Within sX-LDA, a (001)-oriented surface of Li₂O (lithium oxide) (P4₂/mnm) (10.7 Å film) is found to have a calculated energy band gap of 4.13 eV. When bulk Li2O (Fm-3m) is measured, the band gap is 8.0 eV.
hafnium telluride (HfTe₄) (P4/mcc) was studied in WC, where its calculated energy band gap equals 0.00 eV.
In₆GaAs₃Sb₄ (Cm) was studied in DFT-PBEsol, where its calculated energy band gap equals 0.00 eV.
WMoGe2Si2 (Amm2) was studied in HISS, where its calculated energy band gap equals 0.00 eV.
Within vdW-DF3-opt1, ZrTiGe4 (F222) is found to have a calculated energy band gap of 0.00 eV.
Within HSE03, a (010)-oriented surface of indium aluminum arsenide (InAl₂As₃) (Cc) (18.5 Å film) is found to have a calculated energy band gap of 1.53 eV.
the wurtzite-derived cadmium germanium nitride (010) surface (13.7 Å film) was studied in HSEsol+SOC, where its calculated energy band gap equals 2.10 eV.
Within DFT-r2SCAN, the (110) surface of HfIrCoIn (F-43m) (9.0 Å film) is found to have a calculated energy band gap of 0.00 eV.
Within DFT-HSE06, the intermetallic CrRu₂ (100) surface (C2/m) (4.6 Å film) is found to have a calculated energy band gap of 0.00 eV.
A (112̄0)-oriented surface of titanium tin bismuth nitride (Ti₄SnBiN₂) (P6̄m2) (8.0 Å film) was studied in DFT-HSE06, where its calculated energy band gap equals 0.00 eV.
the intermetallic Ga₈Al₃ (100) surface (C2/m) (12.8 Å film) was studied in DFT-r2SCAN, where its calculated energy band gap equals 0.00 eV.
Within N12-SX, cadmium mercury sulfide (Cd₂HgS₃) (Cmc2₁) is found to have a calculated energy band gap of 1.63 eV.
Within PBEsol+DMFT, the intermetallic LaRhNiGa₂ (100) surface (P4/nmm) (8.5 Å film) is found to have a calculated energy band gap of 0.00 eV.
Within DFT-HSE06, RbSnCl₂I (P1̄) is found to have a calculated energy band gap of 2.65 eV.
Within DFT-PBEsol, rubidium lithium chloride (RbLiCl₂) (P4/nmm) is found to have a calculated energy band gap of 4.82 eV.
Within HSE12, sodium silver iodide (Na₄AgI₅) (R3̄m) is found to have a calculated energy band gap of 4.06 eV.
Within DFT-HSE06, a (100)-oriented surface of barium nickel oxide (BaNiO₂) (Cmcm) (8.4 Å film) is found to have a calculated energy band gap of 1.39 eV.
rubidium lithium actinium antimonide (RbLi₂AcSb₂) (C2/m) was studied in DD-r²SCANH, where its calculated energy band gap equals 1.62 eV.
The (110) surface of CaCuAs (I41md) (7.2 Å film) was studied in DFT-r2SCAN, where its calculated energy band gap equals 0.59 eV.
molybdenum chromium arsenide (MoCrAs₄) (Cm) was studied in DFT-HSE06, where its calculated energy band gap equals 0.00 eV.
Ba₃OsRu₂Rh₃P₆ (F222) was studied in HSEsol, where its calculated energy band gap equals 0.00 eV.
Within PBE0@PBE, the (100) surface of BaSrZr2O6 (I-42m) (8.7 Å film) is found to have a calculated energy band gap of 5.98 eV.
Within DFT-HSE06, the (100) surface of ThAsS (P4/nmm) (9.9 Å film) is found to have a calculated energy band gap of 0.00 eV.
A (110) film of Ru3Ir2NiAl2 (about 8 Å thick (on the ordered crystal's own axes), with Ti for the outermost Al) was studied in HSE03, where its calculated energy band gap equals 0.00 eV.